Computed values

r2SCAN + SOC predicts that conduction-band electrons in tetragonal K3ZnH5 in I4/mcm has a maximum PF/τ at 300 K of 12 ×10¹⁰ W/(m K² s), a maximum PF/τ at 600 K of 32 ×10¹⁰ W/(m K² s) and a maximum PF/τ at 900 K of 55 ×10¹⁰ W/(m K² s).
r²SCAN gives super-Cmcm indium(III) antimonide an ω_p of 6.4 eV, a root mean square electron velocity on the Fermi surface of 1.07 ×10⁶ m/s, a D(E_F) including both spins of 0.40 per eV per atom, a λ_ep of 0.92, a transport e-ph coupling strength (λ_tr) of 0.97 and a phonon energy at 50% of the integrated transport EPC strength λ_tr of 7.3 meV.
r²SCAN predicts that zincblende magnesium sulphide (calculated at 300 K) has a cubic force at classical thermal amplitudes (% of harmonic) of 21, a Γ_4ph as a percentage of Γ_total for heat-carrying phonons of 12 and a percent of lattice heat conduction due to interband phonon tunneling of 0.00.
r2SCAN and r2SCAN+rVV10 predicts that orthorhombic BaSrZnP2 in Cmc2_1 (remark: signs depend on the cell's orientation) has a r33 Pockels coefficient of 2.00 pm/V, a r23 Pockels coefficient of -0.81 pm/V, a r13 Pockels coefficient of -0.69 pm/V, a r51 Pockels coefficient of -0.54 pm/V and a r42 Pockels coefficient of -0.12 pm/V.
r²SCAN predicts that cubic Sr2InTaO6 in Fm-3m has a calculated minimum vertical band gap in the presence of SOC of 4.79 eV. Measurements on Sr2InTaO6 (P21/c) find a band gap of 3.84 eV (powder, diffuse reflectance).
r2SCAN+rVV10 gives Cs2ZrCl6 in Fm-3m (at 300 K) a lattice thermal conductivity of 0.61 W/m·K, a lattice thermal conductivity without isotope scattering of 0.62 W/m·K, a lattice contribution to the thermal conductivity with 100 nm grains of 0.52 W/m·K, a lattice heat diffusivity of 0.47 mm²/s, an isochoric volumetric heat capacity of 1.29 MJ/(m³ K) and a heat-capacity-weighted mean anharmonic linewidth relative to frequency (%) of 6.0.
r²SCAN predicts that orthorhombic Mn3AlB4 in Pmmm has a rate of change of the top mode's frequency with pressure of 4.9 cm-1/GPa, a mode Grüneisen parameter γ of the highest optical phonon of 0.76, a minimum of −∂ln ω_i/∂ln V over modes with ω_i ≥ 50 cm-1 of 0.58 and a bulk modulus (K) of 137 GPa.
r2SCAN+U gives orthorhombic samarium chromite in Pnma (calculated at 300 K) a phonon thermal conductivity in the a direction inside one 100 nm grain of 4.8 W/m·K, an intragrain lattice thermal conductivity along b for a grain size of 100 nm of 5.1 W/m·K and a single-grain lattice thermal conductivity κ_l (c axis, 100 nm grain) of 4.8 W/m·K.
r2SCAN+U predicts that tetragonal CsTiF4 in P4/nmm has a frequency of the highest phonon mode of 672 cm⁻¹, a zone-center wavenumber ν_LO of the highest longitudinal mode of 667 cm⁻¹, an average phonon frequency of 236 cm⁻¹, a Debye temp. (from avg. phonon frequency) of 453 K, a maximum phonon gap of 28 cm⁻¹ and a vibrational energy at 0 K of 43.9 meV per atom.
r2SCAN + SOC gives conduction-band electrons in orthorhombic scandium niobate in Pnc2 a maximum PF/τ at 300 K of 18 ×10¹⁰ W/(m K² s), a maximum PF/τ at 600 K of 32 ×10¹⁰ W/(m K² s) and a maximum PF/τ at 900 K of 33 ×10¹⁰ W/(m K² s).
r2SCAN+rVV10 and r2SCAN predicts that cubic ordered In0.25Al0.75Sb in P-43m has a longitudinal e_max of 0.09 C/m2, a largest longitudinal piezoelectric modulus d of 1.2 pC/N, a maximum shear piezoelectric charge constant of 2.1 pC/N, an abs(d_h) of 0.0 pC/N, a maximum longitudinal g coefficient of 10.9 mV m/N and a maximum thickness-mode electromechanical coupling coefficient k_t² of 0.1 %.
r²SCAN predicts that orthorhombic TlCoPaS3 in Cmcm has a phonon free energy F_ph(50 K) of 29 meV per atom, a phonon free energy F_ph(100 K) of 22 meV per atom, a phonon free energy F_ph(200 K) of -2 meV per atom, a phonon free energy F_ph(298 K) of -37 meV per atom, a phonon free energy F_ph(600 K) of -186 meV per atom and a phonon free energy F_ph(1000 K) of -444 meV per atom.